Simulation summary

We ran r²SCAN+D3(BJ) on rock-salt SrO and found that its compression modulus is 96 GPa. In experiments on it, the bulk modulus is 91 GPa (powder, high-pressure X-ray diffraction).

We ran PET-MAD-S 1.6 (machine-learned potential) on Mg5Ag6Cd in Immm and found that its compression modulus is 68 GPa.